Calculated properties

PbPtTe (P213)
functional: r2SCAN
bulk modulus B0: 91 GPa

monoclinic intermetallic Mg3ZnGa3 (C2/m)
functional: r2SCAN
bulk modulus B0: 59 GPa

monoclinic hafnium zirconium nitride Hf2Zr2N3 (C2/m)
functional: r2SCAN
bulk modulus B0: 219 GPa

rhombohedral sodium erbium telluride NaErTe2 (R-3m)
functional: r2SCAN+rVV10
bulk modulus B0: 35 GPa

Fe5Pd (P4/mmm)
functional: r2SCAN
bulk modulus B0: 178 GPa

Ti2C (R-3m)
functional: r2SCAN
bulk modulus B0: 143 GPa

hexagonal tungsten manganese silicide W2Mn3Si (P63/mmc)
functional: r2SCAN
bulk modulus B0: 253 GPa

MoRu8 (I4/mmm)
functional: r2SCAN
bulk modulus B0: 325 GPa

K2SO3 (P-3m1)
functional: r2SCAN+rVV10
bulk modulus B0: 37 GPa

beta-molybdenum diboride (R-3m)
functional: r2SCAN+rVV10
bulk modulus B0: 315 GPa
expt.: bulk modulus 299 GPa (powder, synchrotron XRD in a diamond anvil cell)

rhombohedral tin antimonide Sn3Sb4 (R-3m)
functional: r2SCAN+rVV10
bulk modulus B0: 44 GPa

tetragonal intermetallic Ca3YPd4 (P4/mmm)
functional: r2SCAN
bulk modulus B0: 65 GPa

ZrNi2Al5 (I4/mmm)
functional: r2SCAN+rVV10
bulk modulus B0: 133 GPa

cubic intermetallic Hf2TcIr (Fm-3m)
functional: r2SCAN
bulk modulus B0: 216 GPa

orthorhombic hafnium nickel nitride Hf3NiN (Cmcm)
functional: r2SCAN
bulk modulus B0: 184 GPa

tetragonal aluminum bismuth arsenide Al2BiAs (P-4m2)
functional: r2SCAN+rVV10
bulk modulus B0: 59 GPa

hexagonal La3CuSiSe7 (P63)
functional: r2SCAN+rVV10
bulk modulus B0: 59 GPa

Y4BSe3 (Cmmm)
functional: r2SCAN
bulk modulus B0: 80 GPa

Ti3In2 (P4/m)
functional: r2SCAN
bulk modulus B0: 101 GPa

TiReSi (P-62m)
functional: r2SCAN
bulk modulus B0: 238 GPa

CaMnGeO4 (Pnma)
functional: r2SCAN+U
bulk modulus B0: 104 GPa

tetragonal hafnium niobium oxide HfNbO4 (I41md)
functional: r2SCAN
bulk modulus B0: 231 GPa

monoclinic TlCr(SO4)2 (C2/m)
functional: r2SCAN+U
bulk modulus B0: 42 GPa

Mg2SnSiAs4 (I-4)
functional: r2SCAN
bulk modulus B0: 59 GPa

orthorhombic bismuth oxysulfide (Pnnm)
functional: r2SCAN
bulk modulus B0: 57 GPa

rhombohedral intermetallic ScPd6In8 (R-3)
functional: r2SCAN
bulk modulus B0: 105 GPa

monoclinic intermetallic Th5Rh2 (C2/c)
functional: r2SCAN
bulk modulus B0: 69 GPa

tetragonal Al2TeS2 (I41md)
functional: r2SCAN+rVV10
bulk modulus B0: 33 GPa

orthorhombic tantalum copper germanide TaCuGe (Pnma)
functional: r2SCAN
bulk modulus B0: 187 GPa

tetragonal ruthenium aluminum silicide Ru3AlSi2 (P4/mmm)
functional: r2SCAN
bulk modulus B0: 259 GPa

HfTiO4 (P21212)
functional: r2SCAN
bulk modulus B0: 219 GPa
expt.: HfTiO4 (columbite-type (alpha-PbO2), disordered cations, Pbcn): bulk modulus 147 GPa (ceramic, 300 K, high-pressure x-ray diffraction)

tetragonal manganese iron boride Mn2FeB2 (P4/mbm)
functional: r2SCAN
bulk modulus B0: 220 GPa